With rev-vdW-DF2, we obtain for RbTe2Se6 (#166) a volume of 35.6 Å^3/atom.

Calculations on cubic perovskite barium zirconate (relaxed from Pm-3m) with PBEsol yield a cell parameter a of 4.191 Å, a calculated density of 6.240 g/cm^3, a mean nearest-neighbour distance of 2.269 Å and a smallest separation between any zirconium atom and another atom of 2.095 Å. In experiments on it, a = 4.192 Å (cubic perovskite, powder, 300 K, X-ray diffraction) and the density is 6.26 g/cm³ (cubic, theoretical (X-ray) density).

Calculations on TiMoS3 (#11) with r2SCAN yield an electronic DOS in a window of about ±0.2 eV centered on the Fermi energy of 0.330 states/eV per atom.

Calculations on HgZn4S5 (#160) with SevenNet-0 (machine-learned potential) yield a G_Hill of 25.38 GPa, an aggregate Young's modulus Y (VRH) of 67.25 GPa, an elastic tensor component C11 of 99.36 GPa, an elastic tensor component C12 of 50.24 GPa, an elastic tensor component C13 of 40.39 GPa and an elastic tensor component C33 of 116.2 GPa.

Calculations on Al4As3P (#156) with PBEsol yield a hole effective mass mh* harmonically averaged over directions of 0.308 mₑ, a G_Hill of 39.39 GPa, an aggregate Young's modulus Y (VRH) of 100.7 GPa, an elastic tensor component C11 of 134.0 GPa and an elastic tensor component C12 of 53.06 GPa.

With PBE, we obtain for YAl3N4 (#65) (remark: without LO-TO splitting) an ω_max(Γ) of 724 cm⁻¹.

With PBEsol, we obtain for CaCd2Sb2 (#164) (at the lattice parameters of CaMg2Sb2) a mean nearest-neighbour distance of 2.931 Å and an average Cd-site bond length (4 nearest neighbors) of 2.887 Å.

With PBE+D3(BJ), we obtain for CuScCl2Br2 (#8) a ΔHf of -1.47 eV per atom.

Calculations on HfZr2N3 (C2/c) with SevenNet-l3i5 (machine-learned potential) yield an isotropic aggregate VS of 3.637 km s⁻¹ and a θD from the mean sound velocity of 526.8 K.

With LDA, we obtain for PbGePAs (#160) (at the lattice parameters of PbSnPAs) (remark: doubtful: the gap is so narrow that the bands may be crossed or inverted) a calculated lowest direct bandgap of 0.122 eV.

With PBEsol, we obtain for Ta2O5 (Cmmm) (-1.5% biaxial strain in the (010) plane) (remark: doubtful) an effective mass of electrons of 0.38 mₑ.

Calculations on Mn3O4 (manganese(II,III) oxide) (#43) (-1.6% strain applied along the [001] axis) with PBEsol yield a cell parameter a of 8.200 Å, a b of 9.338 Å, a lattice constant c of 7.855 Å, a calculated density of 5.053 g/cm^3, a mean nearest-neighbour distance of 1.907 Å and a shortest Mn–neighbor distance in the first coordination shell of 1.888 Å. In the lab, Mn3O4 (hausmannite, I41/amd) shows a density of 4.8 g/cm³ (artificial oxide, specific gravity).

With SevenNet-0 (machine-learned potential), we obtain for Ge2SiN4 (#11) ((001) biaxial strain, ε∥ = +3%, ε⊥ = 0) an E_strained − E_unstrained of 26.79 meV/atom and a mean in-plane stress (negative in compression) of 11.30 GPa.

Calculations on TaW6Mo (#10) ((001) in-plane biaxial strain of +2%) with r2SCAN yield an electronic DOS in a window of about ±0.2 eV centered on the Fermi energy of 0.382 states/eV per atom.

With HSE06@PBE, we obtain for SnGeO4 (Cmmm) (-1.5% uniaxial strain along [010]) a calculated electronic band gap of 2.42 eV.

With PBEsol, we obtain for ScAlO3 (R32) (at 2 GPa) a cell parameter a of 5.055 Å, a lattice constant c of 13.51 Å, a calculated density of 3.996 g/cm^3, a mean nearest-neighbour distance of 1.949 Å, a shortest Al–neighbor distance in the first coordination shell of 1.905 Å and a d_max from Al to its first coordination shell of 1.987 Å. Experiment gives ScAlO3 (perovskite, Pnma) at ambient pressure a density of 4.28 g/cm³.

Calculations on SnSi3O8 (C2/m) (-1% uniaxial strain along [010]) with rigid-ion Morse (force field) yield an E_strained − E_unstrained of 1.040 meV/atom and an axial stress under uniaxial loading (tensile positive) of -3.696 GPa.

Calculations on Sr2PbZrO6 (#225) with MACE-MPA-0 (machine-learned potential) yield a ΔHf of -2.57 eV per atom.

Calculations on B3N2As (Cm) (on the lattice of B3N2P) with rev-vdW-DF2 yield a mean nearest-neighbour distance of 1.542 Å and an average As-site bond length (4 nearest neighbors) of 1.989 Å.

Calculations on SnO2 (tin dioxide) (#136) (at the lattice parameters of TiO2) with PBEsol yield a calculated lowest direct bandgap of 2.885 eV. When unstrained SnO2 (rutile, P42/mnm) is measured, the band gap is 3.59 eV (direct forbidden).

With HSE06, we obtain for CuFeHf2O6 (R3) a calculated electronic band gap of 1.43 eV.

With PBE, we obtain for CuZr (Pm-3m) (+2% biaxial strain in the (111) plane) a ⟨vF⟩ of 2.891 10⁵ m/s.

With PBEsol, we obtain for Al2O3 (alumina) (#148) ((0001) in-plane biaxial strain of -1.5%) a calculated electronic band gap of 5.96 eV. Experimentally, unstrained Al2O3 (phase not stated) has a band gap of 8.8 eV (approximate).

Calculations on NiIn (#156) (at the lattice parameters of AgIn) with r2SCAN yield a total magnetic moment per atom of 0.24 μB per atom.

Calculations on a two-dimensional (2D) nanosheet of SnSb2Te4 (+1.5% in-plane biaxial strain) with r2SCAN yield a calculated lowest direct bandgap of 0.894 eV.

With r2SCAN, we obtain for FeLa2BiO6 (#148) (-1.6% strain applied along the [1-100] axis) a total magnetic moment per atom of 0.50 μB per atom.

Calculations on CsRbSiBrI5 (#44) ((001) in-plane biaxial strain of +2.4%) with PBEsol (remark: doubtful: the gap is so narrow that the bands may be inverted) yield a hole effective mass mh* harmonically averaged over directions of 0.732 mₑ.

With rev-vdW-DF2, we obtain for YNbO4 (yttrium niobate) (#4) ((001) in-plane biaxial strain of -1%) a hole effective mass mh* harmonically averaged over directions of 1.706 mₑ.

With PBEsol, we obtain for Ti3Se4 (#12) a total magnetic moment per atom of 0.00 μB per atom.

Calculations on BN (boron nitride) (#42) (+2.4% strain applied along the [100] axis) with LDA yield a lowest optical phonon frequency at Γ (imaginary shown as negative) of 758.0 cm⁻¹.

Calculations on MgLu2O4 (#139) (at 3 GPa) with MACE-MPA-0+D3(BJ) (machine-learned potential) (remark: without LO-TO splitting) yield an ω_max(Γ) of 951 cm⁻¹.

Calculations on VI2 (vanadium diiodide) (#164) with PBEsol yield a total magnetic moment per atom of 1.00 μB per atom.